Computed values

## Ag2CdSnSe3S (P1), (101) surface
r2SCAN meta-GGA results
E_surf: 0.31 J/m^2

## Bi2CoY6 (P-62m)
r2SCAN meta-GGA results
particle elongation (Gibbs–Wulff construction): 1.18
Wulff shape flatness: 1
area fraction of the dominant facet family in the Wulff shape: 36 %
weighted surface energy of the Wulff shape: 0.93 J/m^2
formation energy at a particle size of 5 nm: -0.341 eV atom⁻¹
equilibrium crystal shape (ECS) sphericity Ψ: 0.96

## pyrochlore-type lanthanum zirconate
r2SCAN meta-GGA results
incompressibility: 170 GPa
experiment: bulk modulus = 168 GPa (powder, synchrotron XRD in a diamond anvil cell)

## Ag3AsSe3 (R3c)
r2SCAN+rVV10 results
formation energy: -0.11 eV atom⁻¹
experiment: formation enthalpy = -101.8 kJ/mol, or -0.1507 eV/atom (powder, 298 K, EMF with solid electrolyte)

## copper chromite (I4_1/amd)
a search for hops corrected in HSE06 (with a learned potential, which alone relaxed some or all structures) results
O vacancy migration barrier for 3D diffusion (HSE06): 1.52 eV

## CuY7I12 (R-3)
r2SCAN+rVV10 results
calculated electronic band gap: 0.00 eV

## melilite-type Be2Dy2GeO7
r2SCAN meta-GGA results
formation energy: -3.14 eV atom⁻¹

## B2 AgMg (111) surface
r2SCAN meta-GGA results
E_surf: 1.08 J/m^2